{"formula": "As1 S2", "sg": "C2/m, #12", "xc": "HSE06+D3(BJ)", "computed direct band gap [eV]": 1.697}
{"formula": "Hg3 K6 O1", "sg": "C2/m, #12", "case": "under 1 GPa", "xc": "SevenNet-l3i5 (machine-learned potential)", "average volume per atom [Å^3/atom]": 36.4}
{"formula": "C1 Mo2", "sg": "P-3m1, #164", "case": "(10-10)-plane biaxial strain: +1.5%", "xc": "GGA-PBEsol", "lowest zone-centre optic mode frequency (negative when imaginary) [cm⁻¹]": 187.3}
{"formula": "N2 Si1 Sr1", "sg": "I-42d, #122", "xc": "TM", "average volume per atom [Å^3/atom]": 13.1, "experimental value": "N2 Si1 Sr1 (P21/c): volume = 13.71 Å³/atom (150 K, diffraction)"}